Task: estimate the DFT-PBE result for the (010) surface of PdNiSi2 (space group No. 31) (film thickness 16.1 Å).
Answer: calculated bandgap 0.00 eV

Task: estimate the DFT-HSE06 result for a sheet of GeSb2Se4 (space group R3m) (1 layer).
Answer: calculated bandgap 0.30 eV

Q: What does HSEsol give for the (010) surface of Al3InP2Sb2 (space group No. 8) (film thickness 8.4 Å)?
A: The calculated bandgap is 1.71 eV.

Task: estimate the DFT-HSE06 result for GeBi2Te4 (space group No. 160) (remark: doubtful: the step to a band edge, which was taken from another method's bands, may not hold here).
Answer: calculated bandgap 0.41 eV
In the lab, GeBi2Te4 (trigonal, R-3m) shows a band gap of 0.19 eV.

Q: What does DFT-HSE06 give for an ultrathin sheet of GST124 (GeSb2Te4) (space group No. 160) (number of layers: 2) (remark: doubtful: the gap is so narrow that the bands may be crossed or inverted)?
A: The calculated bandgap is 0.13 eV.

Q: What does HSE06@PBE give for Be3ZnSTeSe2 (space group No. 8)?
A: The calculated bandgap is 2.54 eV.

Task: estimate the GW (G0W0@PBE) result for GeSiN2O (space group No. 9).
Answer: calculated bandgap 5.97 eV

Task: estimate the DFT-HSE06 result for Li2Sr6SbAsO12 (space group No. 148).
Answer: calculated bandgap 4.87 eV

Q: What does DFT-PBEsol give for the (001) surface of CoPtGeSi (space group P21) (11.0 Å film)?
A: The calculated bandgap is 0.00 eV.

Q: What does rev-vdW-DF2 give for ZrPtS2Te2 (space group No. 6)?
A: The calculated bandgap is 0.00 eV.

Task: estimate the HSE06@PBE result for an ultrathin sheet of WMoS2Se2 (space group No. 6) (number of layers: 2).
Answer: calculated bandgap 1.80 eV
Experimentally, WMoS2Se2 (alloy, P63/mmc) has an optical gap of 1.74 eV (nanostructure, UV-Vis absorbance).

Q: What does DFT-PBEsol give for the (10-10) surface of VNbC2 (space group No. 166) (film thickness 4.4 Å)?
A: The calculated bandgap is 0.00 eV.